C14H14CoN2O8 (P-1): theory against experiment

Volume
- measured: 9.29 Å³/atom (293 K, diffraction)
- calculated, r²SCAN+rVV10: 8.72 Å³/atom